{"compound": "Ba₂TaO₄", "space_group": "#139", "system": "-1.6% [001] uniaxial strain", "method": "r²SCAN+rVV10", "cell volume per atom [Å3/atom]": 15.7}
{"compound": "H₂V₂O₅", "space_group": "#12", "system": "biaxial ε_∥ = +2.4%, (001) plane", "method": "PET-OMat-S (machine-learned potential)", "cell volume per atom [Å3/atom]": 10.5}
{"compound": "cubic KZnF₃", "method": "PBEsol", "cell volume per atom [Å3/atom]": 13.4, "experiment": "volume = 13.29 Å³/atom (diffraction)"}
{"compound": "Mg₂CuScS₄", "space_group": "#121", "method": "PBE0", "cell volume per atom [Å3/atom]": 22.0}
{"compound": "Ba2PdNiSb2", "space_group": "P-6m2", "system": "-1.2% biaxial strain in the (0001) plane", "method": "HSE06", "cell volume per atom [Å3/atom]": 28.8}
{"compound": "Hf2MoSiC4", "space_group": "P3m1", "system": "P3m1 order with 40% unlike pairs", "method": "PET-MAD-S 1.6 (machine-learned potential)", "cell volume per atom [Å3/atom]": 13.7}
{"compound": "Ca₃Cu₂O₄Cl₂", "space_group": "#139", "system": "biaxial ε_∥ = +2%, (100) plane", "method": "r2SCAN", "cell volume per atom [Å3/atom]": 14.8}
{"compound": "MgCd₃Se₂Te₂", "space_group": "#156", "method": "PET-MAD-S 1.6+D3(BJ) (machine-learned potential)", "cell volume per atom [Å3/atom]": 31.0}
{"compound": "Pb₂ZnO₂Cl₂", "space_group": "#12", "method": "rev-vdW-DF2", "cell volume per atom [Å3/atom]": 20.2}
{"compound": "Sr3Cu2Zn2As4", "space_group": "P-3m1", "system": "+1.2% biaxial strain in the (0001) plane", "method": "PBEsol", "cell volume per atom [Å3/atom]": 22.2}
{"compound": "PbCd₂SeTe₂", "space_group": "#156", "system": "1 GPa", "method": "HSE06", "cell volume per atom [Å3/atom]": 35.7}
{"compound": "In5Ga3N8", "space_group": "C2/m", "method": "SevenNet-l3i5 (machine-learned potential)", "cell volume per atom [Å3/atom]": 11.9}
{"compound": "MnO", "space_group": "#8", "system": "8 GPa", "method": "r2SCAN", "cell volume per atom [Å3/atom]": 12.1, "experiment": "MnO (Fm-3m) at ambient pressure: volume = 10.96 Å³/atom (diffraction)"}
{"compound": "La₂Co₂O₅", "space_group": "#55", "method": "MACE-MPA-0 (machine-learned potential)", "remark": "doubtful: it relaxed to a cell whose proportions differ from the given one's by over 8%", "cell volume per atom [Å3/atom]": 13.2}
{"compound": "Ti2CoNiSi2", "space_group": "R3m", "system": "+3% biaxial strain in the (0001) plane", "method": "r²SCAN+rVV10", "cell volume per atom [Å3/atom]": 14.8}
{"compound": "SnGeSi₆", "space_group": "#82", "system": "biaxial ε_∥ = -1.2%, (100) plane", "method": "GFN1-xTB (tight binding)", "cell volume per atom [Å3/atom]": 23.0}
{"compound": "InGa₃PBi₃", "space_group": "#25", "method": "vdW-DF-C09", "cell volume per atom [Å3/atom]": 30.4}
{"compound": "TiIr₂Al₅", "space_group": "#139", "method": "BEEF-vdW", "cell volume per atom [Å3/atom]": 15.2}
{"compound": "Zr₂AuGa₃", "space_group": "#166", "system": "biaxial ε_∥ = -1.2%, (11-20) plane", "method": "r2SCAN", "cell volume per atom [Å3/atom]": 17.2}
{"compound": "CsRbK₄Br₆", "space_group": "#12", "method": "r2SCAN", "cell volume per atom [Å3/atom]": 39.0}
{"compound": "VGe₂", "space_group": "#139", "method": "HSE06", "cell volume per atom [Å3/atom]": 14.3}
{"compound": "Ta3WAs4", "space_group": "Cc", "method": "PBEsol", "cell volume per atom [Å3/atom]": 17.1}
{"compound": "MoPtCo", "space_group": "Cmmm", "method": "PBEsol", "cell volume per atom [Å3/atom]": 13.4}
{"compound": "Sc₄CuAuAg₆", "space_group": "#107", "method": "r2SCAN", "cell volume per atom [Å3/atom]": 18.1}